DFT results

monoclinic SrCaFeTaO₆ [No. 4] by HSE06 => calculated smallest direct gap 3.72 eV
orthorhombic Nd₃AlSe₆ [No. 36] by HSE06 (remark: 4f levels left out) => calculated smallest direct gap 2.55 eV
MgZnS2 [P-4m2] by HSE06 => calculated smallest direct gap 3.85 eV
tetragonal GaSiO₃ [No. 88] by HSE06 => calculated smallest direct gap 4.81 eV
perovskite CaHfS₃ by HSE06 => calculated smallest direct gap 2.34 eV
trigonal Mg₅CdO₆ [No. 164] by HSE06 => calculated smallest direct gap 4.13 eV
tetragonal CuIn₂AsS₂ [No. 119] by HSE06 => calculated smallest direct gap 0.64 eV, calculated electronic band gap Eg with SOC included 0.63 eV
tetragonal K₂HgO₂ [No. 139] by HSE06 => calculated smallest direct gap 3.76 eV, calculated electronic band gap Eg with SOC included 3.43 eV, mass per unit volume 4.73 g/cm³, energy relative to competing phases -212 meV per atom
triclinic Cu₂ZnSiTeSe₃ [No. 1] by HSE06 => calculated smallest direct gap 1.81 eV, calculated electronic band gap Eg with SOC included 1.70 eV, mass per unit volume 5.32 g/cm³, energy relative to competing phases 10 meV per atom
Sr-hardystonite (Sr₂ZnSi₂O₇) by HSE06 => calculated smallest direct gap 6.23 eV
sulvanite-type Cu₃TaS₄ by HSE06 => calculated smallest direct gap 3.48 eV, calculated electronic band gap Eg with SOC included 2.93 eV, mass per unit volume 4.78 g/cm³, energy relative to competing phases -88 meV per atom; vs experiment: band gap 2.75 eV (powder, optical measurement)
2H-CdI₂ [No. 164] by HSE06 => calculated smallest direct gap 3.65 eV; vs experiment: CdI2 (P63mc): smallest direct gap 3.8 eV (at an unstated temperature, by optical reflectivity, on a single crystal)